Formula, Space group, measured, Method, Remark, Calculated bandgap energy [eV]
orthorhombic calcium bismuth niobate, -, band gap = 3.46 eV (orthorhombic), HSE06 hybrid DFT, -, 4.06
calcium magnesium nitride (CaMg2N2), "P-3m1, no. 164", "band gap = 3.25 eV (powder, optical reflectance)", HSE06 hybrid DFT, -, 3.27
Fe5 Nd3 O12, "Ia-3d, no. 230", -, r2SCAN+U, 4f levels left out, 2.15
CdI2-type hafnium diselenide, -, band gap = 1.13 eV (n-type), an optimally tuned hybrid with spin-orbit coupling, -, 1.16